Simulation summary

| Compound | Space group | System | Theory | Result | observed |
|---|---|---|---|---|---|
| NaAg$_{2}$Cl$_{3}$ | I4/mmm, no. 139 | - | HSEsol | calculated direct band gap 4.333 eV | - |
| LiBa$_{4}$B$_{3}$N$_{6}$ | Im$\bar{3}$m, no. 229 | - | HSE06 hybrid DFT | calculated direct band gap 3.729 eV | - |
| Cd$_{4}$ZnSTe$_{4}$ | R3m, no. 160 | - | HISS | calculated direct band gap 1.518 eV | - |
| Ga$_{4}$Al$_{2}$P$_{3}$As$_{3}$ | P$\bar{4}$m2, no. 115 | +1.5% strain applied along the [100] axis | rVV10 | calculated direct band gap 1.125 eV | - |
| BaSrMo$_{2}$O$_{8}$ | Pm, no. 6 | (100) plane strained biaxially by -0.8% | HSE06 hybrid DFT | calculated direct band gap 5.711 eV; ΔE vs. the undeformed cell 0.293 meV/atom; half-trace of the in-plane stress tensor (compression negative) -0.356 GPa | BaSrMo2O8 (alloy, I41/a): band gap 4.71 eV (nanostructure, UV-visible absorption) |
| LiLaNI | R3m | on the lattice of LiLaNBr | r2SCAN0 | calculated direct band gap 3.943 eV | - |
| BeOsSi | I4mm | - | HSE06 hybrid DFT | calculated direct band gap 2.389 eV | - |
| Ga$_{2}$B$_{4}$As$_{3}$Sb$_{3}$ | P3m1, no. 156 | (0001) plane strained biaxially by +2% | r2SCAN+D3(BJ) | calculated direct band gap 0.212 eV | - |
| SrLiBi | P$\bar{6}$m2, no. 187 | - | GW (G0W0 from r2SCAN) | calculated direct band gap 1.230 eV | - |
| tellurium | P3$_{1}$21, no. 152 | - | GW (G0W0 from r2SCAN) | calculated direct band gap 1.098 eV | band gap 0.33 eV (298 K) |
| magnesia | R3m, no. 160 | using the ZnO cell parameters | optB86b-vdW | calculated direct band gap 3.633 eV | unstrained MgO (rock-salt, Fm-3m): band gap 8.0 eV (approximate value) |
| SrMg$_{2}$H$_{6}$ | P4/mmm, no. 123 | under 4 GPa | optB86b-vdW | calculated direct band gap 2.761 eV | - |
| KAgF$_{2}$ | R$\bar{3}$m, no. 166 | - | vdW-DF2 | calculated direct band gap 3.169 eV | - |
| Zn2Y2Cu2As3P | Cm | -1% biaxial strain in the (001) plane | HSE06 hybrid DFT | calculated direct band gap 0.377 eV; ΔE vs. the undeformed cell 1.690 meV/atom; half-trace of the in-plane stress tensor (compression negative) -1.405 GPa | - |
| rhombohedral LN | R3c, no. 161 | - | GW (G0W0 from HSE06) | calculated direct band gap 5.734 eV | smallest direct gap 4.0 eV (single crystal, 298 K, direct transition) |
| NaMgBi | F$\bar{4}$3m, no. 216 | - | mTASK | calculated direct band gap 1.828 eV | - |
| PbZnS2 | Pmn21 | at 4 GPa | DFT-LDA | calculated direct band gap 1.582 eV | - |
| Bi2GeO5 | Cmc21 | +1.5% biaxial strain in the (100) plane, other dimensions held | HSE12s | calculated direct band gap 3.925 eV | Bi2GeO5 (orthorhombic, Cmc21): optical gap 3.35 eV (powder, nanostructure, from absorption edge near 370 nm, nanosheet microflowers, UV-vis diffuse reflectance) |
| CdPb$_{3}$S$_{4}$ | R3m, no. 160 | under 0.5 GPa | HSE06 hybrid DFT | calculated direct band gap 2.033 eV | - |
| FKRb₂Te | P4/mmm | - | HSE06 hybrid DFT | calculated direct band gap 3.082 eV | - |
| Ca3AsBrCl2 | P4/mmm | on the lattice of Ca3SbBrCl2 | HSE06 hybrid DFT | calculated direct band gap 2.820 eV | - |
| Sc$_{2}$GaN$_{3}$ | C2/c, no. 15 | using the Sc$_{2}$InN$_{3}$ cell parameters | DFT (PBEsol) | calculated direct band gap 1.411 eV | - |
| SnSi7 | Amm2 | on the lattice of GeSi7 | HSE06 hybrid DFT | calculated direct band gap 0.769 eV | - |
| LiZn$_{2}$GaSe$_{4}$ | I$\bar{4}$2m, no. 121 | - | HISS | calculated direct band gap 3.218 eV; direction-averaged hole mass m$_{h}$ (harmonic mean) 0.431 m0; G$_{Hill}$ 26.58 GPa; Hill-averaged Young's modulus 68.66 GPa; elastic stiffness constant C$_{11}$ 76.93 GPa; elastic stiffness constant C$_{12}$ 40.77 GPa | - |
| Ba6MgZnSe8 | R32 | - | SG4 | calculated direct band gap 1.706 eV | - |
| B1 scandium mononitride | - | (110) plane strained biaxially by +1.5% | LAK | calculated direct band gap 1.459 eV | unstrained ScN (rock-salt, Fm-3m): smallest direct gap 2.1 eV |
| Na$_{3}$HF$_{2}$ | P$\bar{3}$m1, no. 164 | - | SOGGA11 | calculated direct band gap 5.034 eV | - |
| Cu$_{2}$In$_{4}$BiSbTe$_{4}$ | C222, no. 21 | - | r2SCAN0 | calculated direct band gap 1.170 eV | - |
| LuInTe$_{2}$ | R3m, no. 160 | - | HSE06 hybrid DFT | calculated direct band gap 1.859 eV | - |
| rocksalt calcium monotelluride | Fm$\bar{3}$m, no. 225 | (001) plane strained biaxially by -1.2% | PBEsol+D3(BJ) | calculated direct band gap 2.351 eV | - |
| Na₄H₄TeSSe₂ | Cm, monoclinic | - | HSE12s | calculated direct band gap 3.661 eV; direction-averaged hole mass m$_{h}$ (harmonic mean) 1.236 m0 | - |
| aluminium tantalate | Cmmm, no. 65 | using the GaTaO$_{4}$ cell parameters | WC | calculated direct band gap 1.919 eV | - |